First-principles data

* CoMo3 (space group Immm): SevenNet-l3i5 (machine-learned potential) (remark: not the ground state) lowest zone-centre optic mode frequency (negative when imaginary) 70.41 1/cm
* TiPdAgIn (space group F$\bar{4}$3m, no. 216): PET-MAD-S 1.6 (machine-learned potential) lowest zone-centre optic mode frequency (negative when imaginary) 127.9 1/cm
* β-Si$_{3}$N$_{4}$, starting from the P63/m structure: PBEsol lowest zone-centre optic mode frequency (negative when imaginary) 173.9 1/cm, mean high-frequency relative permittivity 4.311; vs experimental value: electronic permittivity = 4
* c-HfO$_{2}$: PBEsol lowest zone-centre optic mode frequency (negative when imaginary) 247.9 1/cm
* α-LiAlO2 (space group R-3m), -2.4% biaxial strain in the (0001) plane: PBE lowest zone-centre optic mode frequency (negative when imaginary) 255.0 1/cm, mean high-frequency relative permittivity 3.066
* Ni$_{3}$In$_{3}$Sb$_{2}$ (space group Pmm2, no. 25): MACE-MPA-0 (machine-learned potential) lowest zone-centre optic mode frequency (negative when imaginary) 29.94 1/cm
* cubic CdCsF₃ (space group Pm-3m): PET-OMat-S+D3(BJ) (machine-learned potential) lowest zone-centre optic mode frequency (negative when imaginary) 78.70 1/cm
* Na$_{3}$TaS$_{4}$ (space group I$\bar{4}$3m, no. 217): PET-OMat-S (machine-learned potential) lowest zone-centre optic mode frequency (negative when imaginary) 47.96 1/cm
* InScO$_{3}$ (space group P2/m, no. 10): SevenNet-0 (machine-learned potential) lowest zone-centre optic mode frequency (negative when imaginary) -35.58 1/cm
* Ag3AsO3 (space group R3c): SevenNet-0 (machine-learned potential) lowest zone-centre optic mode frequency (negative when imaginary) 38.57 1/cm
* LiAg$_{7}$ (space group Fm$\bar{3}$m, no. 225): GFN1-xTB (tight binding) lowest zone-centre optic mode frequency (negative when imaginary) 59.89 1/cm
* TiSiC$_{2}$ (space group P6$_{3}$mc, no. 186), -4.5% strain along [1$\bar{1}$00], no Poisson relaxation: SevenNet-l3i5 (machine-learned potential) lowest zone-centre optic mode frequency (negative when imaginary) 70.31 1/cm
* K$_{5}$CuSe$_{3}$ (space group P$\bar{6}$2m, no. 189): PBEsol lowest zone-centre optic mode frequency (negative when imaginary) 36.77 1/cm
* SrAl2SnO6 (space group I-42m): rigid-ion Morse (force field) lowest zone-centre optic mode frequency (negative when imaginary) -167.4 1/cm
* ordered Ga$_{0.75}$Al$_{0.25}$As (space group I$\bar{4}$2m, no. 121), uniaxial [100] strain of +2%: PBEsol lowest zone-centre optic mode frequency (negative when imaginary) 75.09 1/cm
* CaBe$_{2}$As$_{2}$ (space group P$\bar{3}$m1, no. 164), +2% strain along [0001], no Poisson relaxation: PBEsol lowest zone-centre optic mode frequency (negative when imaginary) 81.91 1/cm